DFT results

CsF (F-43m, no. 216) by HSE06 => calculated least direct gap 6.88 eV
Sr2HfZrO6 (I4/m, no. 87) by HSE06 => calculated least direct gap 5.53 eV, density 6.53 g/cm³
MnFeRe2O8 (P-1) by r2SCAN+U => calculated least direct gap 0.41 eV
TlLaMo2O8 (I-4, no. 82) by r2SCANh => calculated least direct gap 3.26 eV, density 6.00 g/cm³, energy above competing phases 24 meV/atom
Ag2GeTe3 (Cc) by HSE06 => calculated least direct gap 0.63 eV, density 5.89 g/cm³, energy above competing phases -28 meV/atom
BaSrPb (Pnma) by r2SCAN+rVV10 => calculated least direct gap 0.28 eV
NbSCl (R3m, no. 160) by HSE06 => calculated least direct gap 1.16 eV
ZrS2Br2 (C2/m, no. 12) by HSE06 => calculated least direct gap 2.34 eV
KCuTe (P63/mmc, no. 194) by HSEsol => calculated least direct gap 1.63 eV, density 4.54 g/cm³
CaP2O3N2 (Pmc21, no. 26) by PBE => calculated least direct gap 5.13 eV
Na4B2O3Te2 (P321, no. 150) by PBE => calculated least direct gap 0.46 eV
Ca2BN2Cl (R-3m, no. 166) by r2SCAN => calculated least direct gap 3.88 eV; vs experimental value: Ca2BN2Cl (Pnma): band gap 3.99 eV (powder, diffuse reflectance)
BiSCl (Pnma) by HSE06 => calculated least direct gap 2.79 eV; vs experimental value: band gap 1.89 eV (SbSI type)
Fe2AuF3 (I-4m2, no. 119) by r2SCAN+U => calculated least direct gap 1.97 eV
Na2CrMoS4 (P3m1, no. 156) by r2SCANh => calculated least direct gap 1.67 eV, density 3.64 g/cm³
KLiMgCl4 (I-4) by HSE06 => calculated least direct gap 6.56 eV
Li3BN2 (P42/mnm, no. 136) by PBE => calculated least direct gap 4.02 eV
In2HfBr6 (Fm-3m, no. 225) by HSE06 => calculated least direct gap 3.95 eV
Si (P6222) by HSE06 => calculated least direct gap 2.09 eV; vs experimental value: Si (phase not stated): smallest direct gap 3.4 eV (4.2 K, at Γ point)
CsRaI3 (Cmcm, no. 63) by HSE06 => calculated least direct gap 4.78 eV
K2TaBr6 (I4/mmm, no. 139) by r2SCAN+rVV10 => calculated least direct gap 0.38 eV
AlNbCl8 (Cmcm, no. 63) by HSE06 => calculated least direct gap 3.29 eV
Ba4As2O (Aem2, no. 39) by r2SCANh => calculated least direct gap 1.52 eV, density 5.13 g/cm³, energy above competing phases -24 meV/atom
NaFeSb (P4/nmm, no. 129) by r2SCAN+rVV10 => calculated least direct gap 0.55 eV